crystal  symmetry  system  functional  V/N [Å³ per atom]  lab value
Sn2PtSSe5  P3m1  -  optB88-vdW  25  -
ZnHf₂C  P6₃/mmc, No. 194  -  BEEF-vdW  17  -
InAgTi  P6₃/mmc, No. 194  -  HSE06 hybrid DFT  19  -
BSi₂Sb  I4̄2d, No. 122  -  SevenNet-0 (machine-learned potential)  19  -
MgPb₄S₃Se₂  I4mm, No. 107  -  DFT-LDA  24  -
Nb₃HfCN₃  P3m1, No. 156  -  r²SCAN+SOC  11  -
Ga₂BaO₄  Fd3̄m, No. 227  -  r²SCAN+D4  13  -
MoVC2  P63/mmc  -  GGA-PBEsol  10  -
NiCrF6  R-3  -  HSE06 hybrid DFT  12  -
NbAs  I4₁md, No. 109  -2% equibiaxial strain in (110)  DFT-LDA  16  unstrained NbAs (I41md): volume = 17.39 Å³/atom (diffraction)
AuF₂  Cmce, No. 64  uniaxially strained by -1% along [001]  rVV10  16  -
CsKAuP  P21/m  -  HSE06 hybrid DFT  32  -
MgBa₂S₂Br₂  I4/mmm, No. 139  -  r2SCAN meta-GGA  29  -
SnGe  P3m1  +0.75% biaxial strain in the (11-20) plane  GGA-PBEsol  29  -
Sc₂AgLiS₄  I4̄, No. 82  -  r²SCAN+D3(BJ)-ATM  23  -
Ga₄InP₅  R3m, No. 160  -  r²SCAN+SOC  21  -
ZrRb₂Cl₆  R3̄, No. 148  +3.6% equibiaxial strain in (112̄0)  HSE06+D3(BJ)  29  unstrained ZrRb2Cl6 (Fm-3m): volume = 29.29 Å³/atom (diffraction)
CaSr₅O₆  C2/m, No. 12  -  r²SCAN+D3(BJ)-ATM  16  -
Cs2Cd2SnTe4  C2/m  -3% uniaxial strain along [100]  MACE-MPA-0 (machine-learned potential)  40  -
AuLaSe₂  Pnnm, No. 58  -3% equibiaxial strain in (010)  HSE06 hybrid DFT  28  -
In₄LiF₅  I4/m, No. 87  -  r²SCAN+rVV10  16  -
ZnCaK₂F₆  Fm3̄m, No. 225  -  r2SCAN meta-GGA  15  -
HfRu2Ge  Fm-3m  -  PET-OMAD-S (machine-learned potential)  15  -
TiNbTaSi₆  P2, No. 3  -  BEEF-vdW  14  -